DFT results

When Ga$_{3}$CuK$_{2}$Se$_{6}$ [C2/c] is calculated with PBE, the V/N is 27 Å3/atom. In experiments on it, the volume is 26.18 Å³/atom (293 K, diffraction).
When SrIn2O4 [Pnma] is calculated with revPBE, the V/N is 14 Å3/atom. In experiments on SrIn2O4 (Pnma), the volume is 13.10 Å³/atom (diffraction).
We ran vdW-DF2 on L12 Rh$_{3}$Ta and found that its V/N is 16 Å3/atom. In the lab, it shows a volume of 14.38 Å³/atom (diffraction).
When perovskite potassium trifluoronickelate is calculated with revPBE+D3, the V/N is 13 Å3/atom.
We ran r2SCAN+D4 on inverse spinel cupric ferrite [Imma] and found that its V/N is 10 Å3/atom.
When alpha-tristrontium phosphate is calculated with vdW-DF3-opt2, the V/N is 13 Å3/atom. Measurements on it find a volume of 12.76 Å³/atom (300 K, diffraction).
When HgBaS$_{2}$ [Pmc2$_{1}$] is calculated with PBEsol, the V/N is 27 Å3/atom. When it is measured, the volume is 27.86 Å³/atom (296 K, diffraction).
When rubidium chlorate (RbClO$_{3}$) [R3m] is calculated with r2SCAN, the V/N is 17 Å3/atom. Measurements on RbClO3 (R3m) find a volume of 17.51 Å³/atom (diffraction).